According to SevenNet-0 (machine-learned potential), a S atom occupying a Cl lattice site (S_Cl) (4-fold site) in orthorhombic ordered Rb₀.₅Li₀.₅Cl (space group Cmcm) (1 in 24) has a substitutional energy of 2.86 eV.
According to TASK, a (010)-oriented surface of orthorhombic Mn₂O₈WZr (space group Cmmm) (10.5 Å film) (remark: not the ground state) has a largest atomic spin magnetic moment of 3.906 Bohr magnetons.
At the DFT-LDA level, the (001) surface of Ti2Ni3 (space group Cmcm) (8.5 Å film) (remark: doubtful: it includes the strain energy of another functional's geometry) shows a surface energy of 2.46 J m-2.
According to PET-OMAD-S (machine-learned potential), monoclinic C₄Hf₃W (space group C2/m) (remark: without LO-TO splitting) has a top zone-centre optical mode of 689 1/cm.
At the TM level, a Bi atom occupying a W lattice site (Bi_W) (4-fold site) in monoclinic lanthanum(III) tungstate (space group C2/c) (1 in 6) shows a total magnetization of the cell of 1 Bohr magnetons and a largest atomic spin magnetic moment of 0.186 Bohr magnetons.
At the MACE-MPA-0 (machine-learned potential) level, Se substituting for P (site 2 of 6) in Ga2B2P3Sb (space group P1) (1 in 12) shows a substitutional energy of 0.21 eV.
At the HISS level, a (111)-oriented surface of cubic CaTl₃ (space group Pm-3m) (22.0 Å film) shows a near-Fermi-level density of states (DOS, window half-width ≈ 0.2 eV) of 0.460 states/eV per atom.
According to r2SCAN meta-GGA, rhombohedral AcI₆Na₂Rb (space group R3) has a lattice parameter a of 8.362 Å and a unit-cell parameter c of 22.70 Å.
At the HSE06 hybrid DFT level, F substituting for O (site 4 of 6) in AlNbO4 (space group P2) (1 in 24) (remark: doubtful: differences from other cells or methods may come from unequal k-meshes, smearings or other settings) shows a largest atomic spin magnetic moment of 0.389 Bohr magnetons.
At the DFT (PBEsol) level, a (11-20)-oriented surface of hexagonal BiFS (space group P6₃mc) (8.1 Å film) shows an EA of 3.74 eV.
At the DFT (PBEsol) level, a Fe atom occupying an Al lattice site (Fe_Al) in hexagonal AlC₂Nb₂W (space group P6₃mc) (1 in 8) (remark: doubtful) shows a substitutional energy of 1.23 eV.
At the PET-OMat-S (machine-learned potential) level, tetragonal Co₄Ir (space group I4/m) shows a compression modulus of 135 GPa.
According to HSE12s, Zn substituting for Nb in Cu3Nb2O8 (space group P-1) (1 in 4) (remark: not the ground state) has a theoretical largest spacing between adjacent energy levels near the Fermi level of 2.318 eV, a theoretical energy of the lowest unoccupied state relative to the highest occupied state of 2.318 eV, a total magnetization of the cell of 3 Bohr magnetons and a largest atomic spin magnetic moment of 0.827 Bohr magnetons. Measurements on Cu3Nb2O8 (P-1) find a band gap of 2.5 eV (film, 145 nm, 295 K, UV-vis absorption edge).
At the r2SCAN meta-GGA level, a neutral Zr vacancy (next to 4 P) in Zr4GeP2 (space group P21/m) (28-atom cell) shows a mean radial shift ⟨Δr⟩ of the defect's first neighbours (negative if inward) of -0.065 Å and a maximum atomic displacement in the host lattice of 0.196 Å.
According to DD-r2SCANH, a neutral vacant Mg site (Va_Mg) in orthorhombic CdMgO₄Zn₂ (space group Pmm2) (32-atom cell) (remark: doubtful) has a theoretical largest spacing between adjacent energy levels near the Fermi level of 1.268 eV.
According to HSE06 hybrid DFT, Ti2Fe2RhPtAl2 (space group P-4m2) has a near-Fermi-level density of states (DOS, window half-width ≈ 0.4 eV) of 0.178 states/eV per atom, a spin polarization around the Fermi energy of 90.51 % and a largest atomic spin magnetic moment of 1.464 Bohr magnetons.
At the BEEF-vdW level, a neutral vacant Si site (Va_Si) (next to 3 C) in orthorhombic C₃GeSi₄ (space group Pmc2₁) (32-atom cell, from the pure elements) shows an E_form of 3.26 eV.
According to optB88-vdW, BaRh2In (space group R-3m) (remark: doubtful: it includes the strain energy of another functional's geometry) has an enthalpy of formation of -0.23 eV atom⁻¹.
According to HSE06+D3, a 2D sheet of monoclinic Pt₂S₂Se₄Sn (space group C2/m) (2 layers) has an avg. NN distance rNN of 2.450 Å, a z_max − z_min of the atomic positions of 8.661 Å and an average layer-to-layer distance of 5.752 Å.
According to r2SCAN meta-GGA, a neutral Co-on-B antisite in Fe7CoB4 (space group Amm2) (36-atom cell) has a near-Fermi-level density of states (DOS, window half-width ≈ 0.4 eV) of 0.497 states/eV per atom, a spin polarization around the Fermi energy of -43.12 %, a total magnetization of the cell of 55.57 Bohr magnetons and a largest atomic spin magnetic moment of 2.729 Bohr magnetons.
At the DFT-LDA level, a (100)-oriented surface of tetragonal ScSnSr (space group P4/nmm) (11.9 Å film) shows a work function φ of 3.39 eV.
According to optB88-vdW, NbW2Pt2Si6 (space group Cm) has a near-Fermi-level density of states (DOS, window half-width ≈ 0.4 eV) of 0.453 states/eV per atom.
At the r2SCAN meta-GGA level, monoclinic In₂MgSr₃ (space group P2/m) shows a lattice parameter a of 5.776 Å, a cell length b of 4.097 Å, a unit-cell parameter c of 9.158 Å, a ρ_calc of 4.170 g/cm^3, an avg. NN distance rNN of 3.497 Å and an average nearest-neighbor distance around Mg (CN = 14) of 3.779 Å.
According to r2SCAN meta-GGA, a K atom occupying a La lattice site (K_La) (14-fold site) in tetragonal Cu₅La₄Y (space group P4/mmm) (25% K) has a near-Fermi-level density of states (DOS, window half-width ≈ 0.4 eV) of 0.838 states/eV per atom.
At the DFT (PBEsol) level, the neutral K self-interstitial (Kᵢ) in monoclinic K₂Mn₃S₄ (space group P2/c) (36-atom cell) (remark: not the ground state) shows a total magnetization of the cell of 59 Bohr magnetons and a largest atomic spin magnetic moment of 4.162 Bohr magnetons.
At the DFT (PBEsol) level, a Fe atom occupying a Co lattice site (Fe_Co) (site 1 of 4) in trigonal Co₈Sc₃Sn (space group P3m1) (1 in 24) shows a substitutional energy of 0.11 eV.
At the DFT (PBEsol) level, hexagonal Ga₂Pt₃Sr (space group P6/mmm) shows a Voigt–Reuss–Hill shear modulus of 69.47 GPa, a modulus of elasticity (Hill average) of 179.7 GPa, a second-order elastic constant C11 of 231.2 GPa, a second-order elastic constant C12 of 81.06 GPa, a second-order elastic constant C13 of 105.5 GPa and a second-order elastic constant C33 of 268.7 GPa.
According to MACE-MPA-0 (machine-learned potential), the (110) surface of BaSr4Ca8 (space group C2/m) (5.2 Å film) has a surface energy of 0.36 J m-2.
According to r2SCAN meta-GGA, a (110)-oriented surface of monoclinic CaO₈V₃ (space group C2/m) (4.7 Å film) has an IP of 6.42 eV.
At the DFT (PBEsol) level, Pb substituting for In (6-fold site) in In3Bi3S8 (space group R-3m) (1 in 6) shows a substitutional energy of -0.20 eV.
At the r2SCAN+D3(BJ) level, a 2D sheet of monoclinic antimony selenide (space group P2₁/c) (1 layer) shows a theoretical band gap of 1.76 eV. Experiment gives bulk Sb2Se3 (phase not stated) a band gap of 1.2 eV (direct, approximate).
According to HSE06 hybrid DFT, a (001)-oriented surface of tetragonal Cs₄O₄Ru (space group I4/m) (5.9 Å film) (remark: not the ground state) has an EA of 0.70 eV.